{"formula": "rock-salt VC", "sg": "Fm-3m", "case": "+2% biaxial strain in the (001) plane", "xc": "PET-OMat-S (machine-learned potential)", "total energy per atom referenced to zero strain [meV atom⁻¹]": 14.53, "average of the two in-plane principal stresses (tension taken as positive) [GPa]": 12.35}
{"formula": "MgCuO2", "sg": "P-6m2", "case": "biaxially strained by +2% in the (0001) plane", "xc": "r²SCAN", "remark": "doubtful: the k-mesh, or the interpolation on it, may be too coarse", "total energy per atom referenced to zero strain [meV atom⁻¹]": 5.553}
{"formula": "In4Al2B2Sb3As5", "sg": "Pm", "xc": "r²SCAN", "V/N [Å3/atom]": 25.1}
{"formula": "Co3B", "sg": "P-3m1", "xc": "PBE", "V/N [Å3/atom]": 9.6, "measured": "Co3B (Pnma): volume 9.54 Å³/atom (diffraction)"}
{"formula": "orthorhombic La2TiO5", "case": "+2.4% strain along [100], no Poisson relaxation", "xc": "PET-OMat-S+D3(BJ) (machine-learned potential)", "total energy per atom referenced to zero strain [meV atom⁻¹]": 4.672, "stress along the uniaxial loading direction (positive for tension) [GPa]": 3.969}
{"formula": "AgAu7", "sg": "Fm-3m", "xc": "EAM (force field)", "longitudinal sound speed in the polycrystalline material [km/s]": 3.322, "speed of sound (shear waves, polycrystal) [km/s]": 1.279, "Debye temperature from elastic wave velocities [K]": 168.3}
{"formula": "HgPSe3", "sg": "C2/m", "case": "-1% biaxial strain in the (001) plane", "xc": "PBE0@PBE", "calculated energy band gap [eV]": 1.62}
{"formula": "NiTiF6", "sg": "Fm-3m", "xc": "PBE+U", "G_Hill [GPa]": 33.65, "Young's modulus (Voigt–Reuss–Hill average) [GPa]": 88.40, "elastic tensor component C11 [GPa]": 193.0, "elastic tensor component C12 [GPa]": 22.12, "elastic tensor component C44 [GPa]": 15.91, "highest spin magnetic moment among all atomic sites [μ_B]": 1.820}
{"formula": "Ba2ZrTiO6", "sg": "Fm-3m", "case": "+1% biaxial strain in the (001) plane", "xc": "r²SCAN", "V/N [Å3/atom]": 13.9}
{"formula": "CoNiSi2", "sg": "Pmm2", "xc": "PBEsol", "V/N [Å3/atom]": 11.1}
{"formula": "TiSnSe4", "sg": "P2/m", "xc": "LDA", "density of states N(E) averaged over approximately E_F ± 0.2 eV [states/eV per atom]": 0.328}
{"formula": "ordered Hf0.75Zr0.25S2", "sg": "P-4m2", "xc": "SevenNet-0 (machine-learned potential)", "formation enthalpy [eV per atom]": -1.39}
{"formula": "Ta2Se8I", "sg": "I422", "case": "biaxially strained by -1.6% in the (001) plane", "xc": "PBEsol", "V/N [Å3/atom]": 25.5}
{"formula": "Ge2Cr2O5", "sg": "P-3m1", "xc": "rev-vdW-DF2", "formation enthalpy [eV per atom]": -1.44}
{"formula": "CaZnO2", "sg": "R3m", "xc": "rigid-ion Morse (force field)", "remark": "without LO-TO splitting", "maximum zone-center phonon frequency (no LO-TO splitting) [cm-1]": 633}
{"formula": "MgCNi3", "sg": "Pm-3m", "xc": "LDA", "V/N [Å3/atom]": 10.4}
{"formula": "HfReS2Te2", "sg": "Imm2", "case": "+2% biaxial strain in the (001) plane, other dimensions held", "xc": "PET-MAD-S 1.6 (machine-learned potential)", "total energy per atom referenced to zero strain [meV atom⁻¹]": 6.923, "average of the two in-plane principal stresses (tension taken as positive) [GPa]": 2.165}
{"formula": "marcasite FeS2", "case": "biaxially strained by -1.5% in the (001) plane", "xc": "r²SCAN", "remark": "doubtful", "conduction-band effective mass [m_e]": 0.92}
{"formula": "Pt3In3BC", "sg": "Amm2", "xc": "PET-OMat-S (machine-learned potential)", "V/N [Å3/atom]": 21.6}
{"formula": "RuCu3", "sg": "Cmmm", "xc": "PBEsol", "mass density [g/cm^3]": 10.04, "average nearest-neighbour interatomic distance [angstrom]": 2.471, "length of lattice vector a [angstrom]": 5.226, "unit cell dimension b [angstrom]": 7.473, "c [angstrom]": 2.471, "average distance from the Ru site to its 12 nearest neighbors [angstrom]": 2.576}
{"formula": "GaAl3AsSb3", "sg": "Cm", "case": "biaxially strained by +2% in the (100) plane", "xc": "PBEsol", "V/N [Å3/atom]": 28.3}
{"formula": "WTe2", "case": "2D sheet, -0.5% equibiaxial in-plane strain", "xc": "PET-OMAD-S (machine-learned potential)", "total energy per atom referenced to zero strain [meV atom⁻¹]": 0.588, "average in-plane stress σ_2D (+ tensile, − compressive) [N/m]": -0.542}
{"formula": "SnGe3O8", "sg": "Pmmm", "case": "-3% biaxial strain in the (001) plane", "xc": "PBE", "maximum first-shell bond length around germanium [angstrom]": 2.010, "strain component in the direction normal to (001) [%]": 0.840}
{"formula": "beta-SbO2", "sg": "C2/c", "case": "+1.5% uniaxial strain along [100]", "xc": "HSE06@PBE", "calculated direct band gap [eV]": 3.322, "measured": "unstrained SbO2 (Pna21): band gap 3.26 eV (powder, UV-vis absorption at room temperature)"}
{"formula": "BaZrO2F2", "sg": "R3m", "xc": "SevenNet-0 (machine-learned potential)", "remark": "without LO-TO splitting", "maximum zone-center phonon frequency (no LO-TO splitting) [cm-1]": 687}
{"formula": "MgCrPBr", "sg": "Pmm2", "xc": "HSE06", "net spin moment [μB per atom]": 1.00}
{"formula": "B2 TiRu", "sg": "Pm-3m", "case": "at 3 GPa", "xc": "LDA", "V/N [Å3/atom]": 13.6, "measured": "TiRu (Pm-3m) at ambient pressure: volume 14.47 Å³/atom (diffraction)"}
{"formula": "Mn2PCl", "sg": "P3m1", "case": "ferromagnetic", "xc": "RPBE+U", "density of states N(E) averaged over approximately E_F ± 0.2 eV [states/eV per atom]": 0.432, "mean carrier speed at the Fermi energy [10⁵ m/s]": 3.044, "spin polarization P close to the Fermi level [%]": -60.36, "highest spin magnetic moment among all atomic sites [μ_B]": 4.280}
{"formula": "Ca2WMoO8", "sg": "C2", "case": "biaxially strained by +0.5% in the (010) plane", "xc": "PBE", "calculated energy band gap [eV]": 3.24}
{"formula": "WMoO6", "sg": "Amm2", "case": "+2% biaxial strain in the (001) plane", "xc": "revPBE", "V/N [Å3/atom]": 15.1}
{"formula": "SnGeSiN4", "sg": "Pm", "case": "biaxially strained by +1.5% in the (100) plane", "xc": "PBE", "V/N [Å3/atom]": 13.5}
{"formula": "CdSe", "sg": "Fm-3m", "case": "+2.4% uniaxial strain along [111]", "xc": "PBE", "length of lattice vector a [angstrom]": 5.761, "mass density [g/cm^3]": 6.653, "average nearest-neighbour interatomic distance [angstrom]": 2.880, "shortest center-to-vertex distance in the Se coordination polyhedron [angstrom]": 2.880, "maximum first-shell bond length around selenium [angstrom]": 2.880, "mean transverse strain ε_trans [%]": -0.748, "measured": "unstrained CdSe (cadmoselite, wurtzite type, P63mc): density 5.66 g/cm³ (X-ray density)"}